{"formula": "B4 zinc oxide", "case": "+3.6% [0001]/[11-20] shear strain", "xc": "HSE06@PBE", "calculated band gap [eV]": 2.42, "lab value": "unstrained ZnO (wurtzite, P63mc): band gap 3.37 eV"}
{"formula": "NASICON-type Sn2RbP3O12", "case": "uniaxial [0001] strain of +1.6%", "xc": "LDA", "calculated band gap [eV]": 3.42}
{"formula": "Cd3STe2", "sg": "#8", "case": "at p = 2 GPa", "xc": "HSE06@PBE", "calculated band gap [eV]": 1.03}
{"formula": "HfZrO4", "sg": "P-4m2", "xc": "HSE06@PBE", "calculated band gap [eV]": 6.29}
{"formula": "trigonal GST-147", "case": "+2.4% (0001) biaxial strain, out-of-plane dimension fixed", "xc": "HSE06@PBE", "remark": "doubtful: the step to a band edge, which was taken from another method's bands, may not hold here", "calculated band gap [eV]": 0.31, "lab value": "GeSb4Te7 (amorphous): optical gap 0.5 eV (film, optical transmission)"}
{"formula": "ordered YSc2.5In0.5N4", "sg": "#65", "case": "+0.75% [010]/[001] shear strain", "xc": "GGA-PBEsol", "calculated band gap [eV]": 0.38}
{"formula": "GeSi5", "sg": "I-4m2", "case": "at 4 GPa", "xc": "TPSS", "calculated band gap [eV]": 0.53}
{"formula": "ordered KTa0.5Nb0.5O3", "sg": "#123", "case": "at p = 4 GPa", "xc": "HSE06@PBE", "calculated band gap [eV]": 3.53, "lab value": "KTa0.5Nb0.5O3 (alloy) at ambient pressure: band gap 3.6 eV"}
{"formula": "coloradoite (mercury telluride)", "case": "+2.4% [001] uniaxial strain, lateral dimensions fixed", "xc": "revPBE+D3(BJ)", "calculated band gap [eV]": 0.00, "lab value": "unstrained HgTe (F-43m): band gap 0.0 eV (300 K)"}
{"formula": "InScO3", "sg": "#161", "case": "(10-10) biaxial strain, ε = -0.5%", "xc": "GGA-PBEsol", "calculated band gap [eV]": 2.87}
{"formula": "LiBO2", "sg": "P21/c", "xc": "LDA", "calculated band gap [eV]": 5.58, "lab value": "optical gap 7.56 eV (vacuum-UV transmission cutoff)"}
{"formula": "antifluorite Na2S", "sg": "Fm-3m", "xc": "GW (G0W0 from LDA)", "calculated band gap [eV]": 4.27}